Calculations on Hf$_{2}$Ge (I4/mcm) (at 6 gigapascals) with PBEsol yield a V/N of 18.1 Å³ per atom.
Calculations on ScAl2N3 (P3m1) (+3% uniaxial strain along [0001], other dimensions held) with PBE0 yield a calculated band-gap energy of 4.79 eV.
With PBEsol, we obtain for LiMgPdSn (F$\bar{4}$3m) a lattice parameter along the a axis of 6.426 Å, a density of 6.416 g cm⁻³ and a mean nearest-neighbour distance of 2.783 Å. Measurements on it find a = 6.42 Å (diffraction).
Calculations on 1T-NbTe2 (P-3m1) with PBE (remark: doubtful: it relaxed to a cell whose proportions differ from the given one's by over 8%) yield a DOS near E$_{F}$ (about ±0.2 eV) of 0.701 states/eV per atom and a mean Fermi speed of 4.151 10⁵ m/s.
With r²SCAN, we obtain for alpha-Ti (P6$_{3}$/mmc) (-1.5% biaxial strain parallel to (0001)) an ab-plane ρ × λ of 13.54 10⁻¹⁶ Ω m², a bulk resistivity × MFP, c direction of 10.41 10⁻¹⁶ Ω m², a strain energy per atom of 5.819 meV per atom and a mean in-plane normal stress in the tension-positive convention of -3.513 GPa.
With PBEsol+D3(BJ), we obtain for CaF2 (Fm-3m) (+1% uniaxial strain along [001]) a strain energy per atom of 0.579 meV per atom and an axial stress under uniaxial loading (tensile positive) of 1.475 GPa.
With GFN1-xTB (tight binding), we obtain for Pt an elastic constant C$_{11}$ of 194.9 GPa, an elastic constant C$_{12}$ of 194.0 GPa and an elastic constant C$_{44}$ of -32.93 GPa. Experiment gives Pt (Fm-3m) a C11 of 346.7 GPa (single crystal, 300 K), a C12 of 250.7 GPa (single crystal, 300 K) and a C44 of 77 GPa (fcc).
Calculations on D022 TiAl3 (I4/mmm) with revPBE yield a DOS near E$_{F}$ (about ±0.2 eV) of 0.433 states/eV per atom and a mean Fermi speed of 4.643 10⁵ m/s.
With WC, we obtain for YZn (Pm-3m) (on the lattice of YCd) a DOS near E$_{F}$ (about ±0.2 eV) of 1.133 states/eV per atom and a mean Fermi speed of 3.188 10⁵ m/s.
With PBEsol, we obtain for A15 Mo$_{3}$Ga (using the Mo$_{3}$Al cell parameters) a DOS near E$_{F}$ (about ±0.2 eV) of 0.451 states/eV per atom.
Calculations on CuAl2-type CuIn$_{2}$ (I4/mcm) with PBEsol yield a V/N of 19.1 Å³ per atom.
Calculations on Ti3AlC (Pm-3m) with r²SCAN yield a lattice parameter along the a axis of 4.167 Å, a density of 4.191 g cm⁻³, a mean nearest-neighbour distance of 2.256 Å, a shortest Ti nearest-neighbour distance of 2.083 Å and a first-shell Ti bond distance (max.) of 2.083 Å. In the lab, Ti3AlC (Pm-3m) shows a = 4.16 Å (perovskite).
Calculations on BaCdO2 (P4/mmm) with PBEsol (remark: doubtful: the cell and its end members may not have kept one structure) yield a mixing energy relative to CdO and BaO in the Fm$\bar{3}$m structure of 174.7 meV per atom.
With LDA, we obtain for 3C-SiC (F-43m) (+3% biaxial strain in the (110) plane) an electron band mass of 0.30 mₑ. As measured, unstrained SiC (zincblende, F-43m) has an electron mass of 0.31 m_e.
With PBEsol, we obtain for InGaB$_{2}$N$_{4}$ (I$\bar{4}$) (remark: doubtful) a lattice contribution to the c-axis thermal conductivity at 300 K of 31.24 W/m-K.
Calculations on HgZnSeTe (R3m) with PBEsol yield a V/N of 28.3 Å³ per atom.
With LDA, we obtain for AgAl$_{6}$ (R$\bar{3}$) a V/N of 15.9 Å³ per atom.
With PBE, we obtain for wurtzite CdS (at 6 gigapascals) a calculated band-gap energy of 1.36 eV. In experiments on CdS (P63mc) at ambient pressure, the band gap is 2.5 eV.
With LDA, we obtain for AuNi$_{2}$Si (Fm$\bar{3}$m) (remark: doubtful: it includes the strain energy of another functional's geometry) a ΔH$_{f}$ of -0.15 eV atom⁻¹.
Calculations on ZrMo$_{2}$ Laves phase (at 2.5 gigapascals) with WC+SOC yield a DOS near E$_{F}$ (about ±0.2 eV) of 0.545 states/eV per atom.
Calculations on RhPtNiAl$_{3}$ (P4mm) with SevenNet-l3i5 (machine-learned potential) yield a compression modulus of 183 GPa.
With optB86b-vdW, we obtain for Li$_{2}$GeN$_{2}$ (I4/mmm) an electron band mass of 0.43 mₑ.
Calculations on MgZnSe2 (R3m) with PBEsol yield a calculated smallest valence-to-conduction band gap at the same k-point of 1.560 eV.
Calculations on ZrAl (P4/mmm) with PET-OMAD-S (machine-learned potential) yield a Debye temperature (elastic) of 397.6 K.